| Crystal | Symmetry | Case | Functional | Remark | Result | experiment |
|---|---|---|---|---|---|---|
| Cd4HgSTe4 | #160 | +1.6% equibiaxial strain in (0001), other strain components zero | GGA-PBEsol | without LO-TO splitting | highest-frequency Γ mode without LO–TO splitting 256 1/cm | - |
| IrKSe2 | #166 | - | r²SCAN | without LO-TO splitting | highest-frequency Γ mode without LO–TO splitting 216 1/cm | - |
| Ga2Ti6C | #189 | - | r²SCAN | - | density of electronic states g(E) within roughly 0.2 eV on either side of the Fermi level 0.597 states/eV per atom | - |
| GaInAuCa | #12 | P = 4.5 GPa | HSE12 | - | density of electronic states g(E) within roughly 0.2 eV on either side of the Fermi level 0.219 states/eV per atom | - |
| ordered Cd0.4Hg0.6Te | #160 | - | PET-MAD-S 1.6+D3(BJ) (machine-learned potential) | - | second-order elastic constant C44 6.99 GPa; Poisson's ratio (Hill) 0.396; longitudinal wave velocity of the polycrystalline aggregate 2.754 km s⁻¹; vt (polycrystal) 1.145 km s⁻¹; Debye temperature from elastic constants 118.2 K | - |
| VSr3AsO8 | #160 | - | GGA-PBEsol | - | orientationally averaged electronic relative permittivity εr,∞ 3.676; long-wavelength index of refraction (isotropic average) 1.917; double refraction (ne − no) 0.015 | - |
| AgLaO3 | #167 | - | r²SCAN | - | atomic volume 13 Å³/atom | - |
| LuLa3O6 | #156 | uniaxially strained by +3.6% along [0001], zero transverse strain | HSE | - | computed band-gap energy 5.3 eV | - |
| WMoB | #63 | at the lattice parameters of NbWB | GGA-PBEsol | - | electrical resistivity at 300 K 19 μΩ cm | - |
| TaNbCr4 | I-4m2 | - | r2SCAN+rVV10 | - | computed band-gap energy 0.0 eV | - |
| ZnBeTeSe | #1 | - | MACE-MPA-0 (machine-learned potential) | - | atomic volume 23 Å³/atom | - |
| orthorhombic perovskite lanthanum gallate | - | [001]–[010] shear strain: +1.5% | PET-MAD-S 1.6 (machine-learned potential) | - | E_strained − E_unstrained 0.816 meV per atom; shearing stress 1.448 GPa | - |
| VHf2C2 | #166 | - | GGA-PBEsol | - | second-order elastic constant C33 336.9 GPa; second-order elastic constant C44 24.45 GPa; direction-averaged ωp 3.831 eV; unscreened plasma energy in the basal plane 3.959 eV; unscreened plasma frequency along c 3.560 eV; bulk resistivity × MFP, directional mean 12.36 10⁻¹⁶ Ω m² | - |
| Zn3PbS4 | #215 | - | HSE | - | computed band-gap energy 1.5 eV | - |
| AuK2Cs3Sb2 | #166 | +2.4% equibiaxial strain in (0001), other strain components zero | GGA-PBEsol | - | low-frequency dielectric constant 15 | - |
| NbTaLi2O6 | #38 | - | GGA-PBEsol | - | E_f -2.5 eV/atom | - |
| La6P4TeSe | #12 | - | vdW-DF3-opt2 | - | E_f -1.7 eV/atom | - |
| lithium aluminum selenide (LiAlSe2) | #164 | - | HSE | - | computed lowest direct bandgap 3.398 eV | LiAlSe2 (Pna21): band gap = 3.6 eV (powder, optical band gap) |
| GaAlMgO4 | #74 | - | GGA-PBEsol | - | highest zone-center phonon frequency of the computed cell 707.3 1/cm; ΔE_mix vs. Fd-3m MgAl2O4 and Fd-3m MgGa2O4 6.809 meV per atom | - |
| hafnium oxide (HfO2) | #137 | (110)-plane biaxial strain: +1.5% | r²SCAN | - | lowest zone-center optical phonon frequency (negative if imaginary) 30.74 1/cm | - |
| Rb2MgZnSTe2 | Cm | - | PET-OMAD-S (machine-learned potential) | - | bulk modulus K 20 GPa | - |
| wolframite-type ScNbO4 | P2/c | - | HSE | - | computed band-gap energy 5.2 eV | optical gap = 4.8 eV (from a fit with excitons, not a Tauc plot, at room temperature, by diffuse reflectance, on a powder) |
| Al2Ga2BP5 | #160 | - | r²SCAN | - | lowest zone-center optical phonon frequency (negative if imaginary) 62.44 1/cm | - |
| MgZnCd3Te5 | P1 | - | r²SCAN | - | atomic volume 34 Å³/atom | - |